Calculated properties

When SiC (6H, P63mc) is measured, the hole mass is 1 m_e (p-type, Hall measurements). At the GFN1-xTB (tight binding) level, 8H-silicon carbide (+1.5% biaxial (0001) strain at constant perpendicular cell length) shows a reciprocal of the direction-averaged inverse hole effective mass of 0.883 mₑ, an elastic strain energy of 8.049 meV atom⁻¹ and a mean in-plane normal stress in the tension-positive convention of 7.371 GPa.
At the rev-vdW-DF2 level, an ultrathin sheet of Cd1 O4 Pb3 (under an in-plane biaxial strain of +2.4%) shows an elastic strain energy of 6.525 meV atom⁻¹ and a mean in-plane 2D stress (positive = tensile) of 2.194 N/m.
According to PBE+D3(BJ), trigonal Ga1 In3 S1 Se3 (space group P3m1) (+3% isotropic strain within the (0001) plane) has a strain perpendicular to the (0001) plane of -2.604 %.
According to DFT-PBEsol, trigonal Ga1 In1 O6 Sc2 (space group P-3m1) (+2% isotropic strain within the (0001) plane) (remark: without LO-TO splitting) has a highest phonon wavenumber at q = 0 (without LO–TO splitting) of 628 cm^-1.
At the PET-OMat-S+D3(BJ) (machine-learned potential) level, orthorhombic Ca3 Ge1 S1 (space group Imma) (uniaxially strained by -1.5% along [010]) shows a volume of 27.3 Å3/atom.
At the HSEsol level, monoclinic Co1 Hg2 Mg1 O4 (space group Cm) (cell parameters taken from MgCd2CoO4) shows a magnetic moment of 0.00 μB per atom.
At the DFT-r2SCAN level, cubic Br1 Cs2 F6 S1 (space group Fm-3m) shows a calculated band gap of 0.00 eV.
At the DFT-PBE level, monoclinic Ag3 Au1 I4 In4 N4 (space group C2) (uniaxially strained by +1.2% along [010]) shows an elastic strain energy of 0.462 meV atom⁻¹ and a uniaxial stress (+ tensile, − compressive) of 0.529 GPa.
At the DFT-r2SCAN level, tetragonal La1 Li3 (space group P4/mmm) shows an average DOS within approximately ±0.2 eV of the Fermi level of 1.475 states/eV per atom and a mean Fermi velocity ⟨vF⟩ of 1.887 10⁵ m/s.
According to CHGNet 0.3.0 (machine-learned potential), CdZnSSe (space group P3m1) (+1% biaxial strain in the (0001) plane) has an elastic strain energy of 1.162 meV atom⁻¹ and a mean in-plane normal stress in the tension-positive convention of 0.739 GPa.
According to SCAN, hexagonal Cu1 La1 Ni4 (space group P-6m2) (uniaxially strained by +1.5% along [0001]) has an average DOS within approximately ±0.2 eV of the Fermi level of 0.748 states/eV per atom, a spin polarization near the Fermi level of -54.16 % and a highest spin magnetic moment among all atomic sites of 0.298 Bohr magnetons.
According to PET-OMAD-S+D3(BJ) (machine-learned potential), trigonal N3 Sc2 Y1 (space group P-3m1) (ε = +1.6% along [1-100], all other strain components zero) has a lowest zone-centre optic mode frequency (negative when imaginary) of 153.2 cm^-1.
According to HSE06@PBE, orthorhombic Ge3 O8 Zr1 (space group C222) (-1% isotropic strain within the (100) plane) has a calculated band gap of 4.34 eV.
According to DFT-PBEsol, HfTi3O8 (space group C2/m) (+1.5% biaxial strain in the (100) plane) has a length of lattice vector a of 9.093 Å, a lattice constant b of 6.119 Å, a lattice constant c of 4.723 Å, a crystallographic density Dx of 5.688 g cm⁻³, an average nearest-neighbor distance of 1.971 Å and a distance from titanium to the closest atom in its first coordination shell of 1.950 Å.
At the DFT-PBEsol level, cubic Pb1 Si1 (space group Fm-3m) (remark: without LO-TO splitting) shows a highest phonon wavenumber at q = 0 (without LO–TO splitting) of 193 cm^-1.
Experimentally, LaScO3 (Pnma) has a volume of 13.31 Å³/atom (diffraction). According to SevenNet-0 (machine-learned potential), LaScO3 (space group P3m1) has a volume of 14.3 Å3/atom.
At the DFT-PBEsol level, cubic Ga1 Ge1 V6 (space group Pm-3) (+1% isotropic strain within the (001) plane) shows a magnetic moment of 0.00 μB per atom.
At the MACE-MPA-0 (machine-learned potential) level, Zr2V3Ni (space group R-3m) shows a formation enthalpy of -0.10 eV per atom.
According to PET-OMat-S (machine-learned potential), CuAu-ordered InGaP2 (space group P-4m2) has a formation enthalpy of -0.30 eV per atom.
At the DFT-PBE level, tetragonal C5 Si4 Ti1 (space group I-4m2) (remark: doubtful) shows a CBM effective mass of 1.85 mₑ.
At the DFT-HSE06 level, MnSnTa2O8 (space group C2/m) (spins ferromagnetic) shows a calculated band gap of 3.05 eV.
According to PBE+D3(BJ), orthorhombic Ag1 Li3 O8 (space group Amm2) has a volume of 11.2 Å3/atom.
According to DFT-PBEsol, an ultrathin sheet of Ge1 S1 Se1 (under an in-plane biaxial strain of +1%) has a lowest zone-centre optic mode frequency (negative when imaginary) of 133.5 cm^-1.
At the WC level, Cd2LaTaN4 (space group I-4m2) shows an average DOS within approximately ±0.2 eV of the Fermi level of 0.065 states/eV per atom.
At the DFT-PBE level, monoclinic Hf1 Si8 Ti2 Zr1 (space group Cm) (+2.4% isotropic strain within the (001) plane) shows a length of lattice vector a of 7.406 Å, a lattice constant b of 7.421 Å, a lattice constant c of 7.212 Å, a crystallographic density Dx of 5.116 g cm⁻³, an average nearest-neighbor distance of 2.585 Å and a distance from silicon to the closest atom in its first coordination shell of 2.441 Å.
At the SevenNet-0 (machine-learned potential) level, HfZrTi2O8 (space group C2/m) shows a formation enthalpy of -3.13 eV per atom.
Measurements on Co2MnSi (Fm-3m) find an ordered moment of 3.57 μB (Heusler, for Mn). According to AM05, Heusler Co2MnSi (space group Fm-3m) has an average DOS within approximately ±0.2 eV of the Fermi level of 0.319 states/eV per atom, a mean Fermi velocity ⟨vF⟩ of 4.901 10⁵ m/s, a spin polarization near the Fermi level of 88.13 % and a highest spin magnetic moment among all atomic sites of 2.958 Bohr magnetons.
According to Stillinger-Weber (force field), trigonal Cd1 Hg1 Te2 (space group P3m1) (at 1 GPa) has a lowest zone-centre optic mode frequency (negative when imaginary) of 45.45 cm^-1.
According to DFT-PBE, orthorhombic Ag1 In1 S1 Se1 (space group I212121) has a length of lattice vector a of 5.991 Å, a lattice constant b of 6.105 Å, a lattice constant c of 11.80 Å, a crystallographic density Dx of 5.135 g cm⁻³, an average nearest-neighbor distance of 2.561 Å and a distance from sulfur to the closest atom in its first coordination shell of 2.529 Å.
According to DFT-PBEsol, NbW4 (space group R-3m) has a formation enthalpy of -0.04 eV per atom.
According to DFT-PBEsol, BaTiTe3 (space group P63/mmc) (+2% biaxial strain in the (0001) plane) has an average DOS within approximately ±0.2 eV of the Fermi level of 0.443 states/eV per atom.
At the PBE0 level, tetragonal Ba1 O6 Pb1 Sn2 (space group P4/mmm) shows a calculated band gap of 3.48 eV.